According to GW (G₀W₀@r2SCAN), TlPF6 (#166) has a calculated band gap of 10.1 eV.
According to r2SCAN meta-GGA, ordered Mg0.4Cd0.2Hg0.4Te (#160) has a formation energy of -0.6 eV per atom.
At the DFT (PBEsol) level, In2C3N6 (#12) (under uniaxial strain of -1.5% in the [100] direction) shows a volume of 11 Å³ per atom.
According to optB88-vdW, TaAl4 (I4/m) has a volume of 16 Å³ per atom.
According to r2SCAN+SOC, KCdTlCl6 (#149) (remark: doubtful) has a hole mass (harmonic mean over directions) of 3.356 m_e.
According to PET-OMAD-S (machine-learned potential), RbO (#71) (remark: without LO-TO splitting) has a highest zone-center phonon frequency of 831 cm⁻¹. Experimentally, RbO (Immm) has a highest zone-centre phonon of 782 cm⁻¹ (powder, Raman).
At the WC level, Co2LiSn (#225) shows a density of states within about 0.2 eV of the Fermi level of 0.776 states/eV per atom and a mean Fermi velocity of 3.105 10⁵ m/s.
At the DD-r2SCANH level, ordered Mg0.5Cd0.5Se0.25S0.75 (#1) shows a calculated band gap of 3.4 eV.
At the HSE06 hybrid DFT level, AuPbBi (#216) shows a formation energy of -0.1 eV per atom.
At the PET-MAD-S 1.6 (machine-learned potential) level, BaTiO3 (#11) shows a mean lattice thermal conductivity at 300 K of 2.352 W/(m K) and a mean lattice thermal conductivity at 300 K with a single isotope of each element of 2.357 W/(m K). Experiment gives BaTiO3 (P4mm) a thermal conductivity of 6.2 W/(m K) (300 K).
According to PET-OMat-S (machine-learned potential), CuHg2GaTe2S2 (#5) has a bulk modulus of 46 GPa.
At the r2SCAN meta-GGA level, SrLaAu2P2 (#164) shows a resistivity times mean free path, ρλ (along c) of 123.3 10⁻¹⁶ Ω m².
At the Stillinger-Weber (force field) level, ordered Cd0.75Hg0.25Te (#160) (under uniaxial strain of +1.5% in the [1-100] direction) shows an energy relative to the unstrained cell of 1.195 meV/atom and a uniaxial stress, positive in tension of 0.760 GPa.
At the MS0 level, ZnPb2I6 (#12) shows a hole mass (harmonic mean over directions) of 0.781 m_e.
According to SOGGA, YSc2InN4 (#123) (biaxially strained by -1% in the (001) plane) has a volume of 12 Å³ per atom.
At the DFT (PBEsol) level, AgAlS2 (#15) (remark: doubtful: it relaxed to a cell whose proportions differ from the given one's by over 8%) shows a volume of 20 Å³ per atom. In the lab, AgAlS2 (P3m1) shows a volume of 18.14 Å³/atom (diffraction).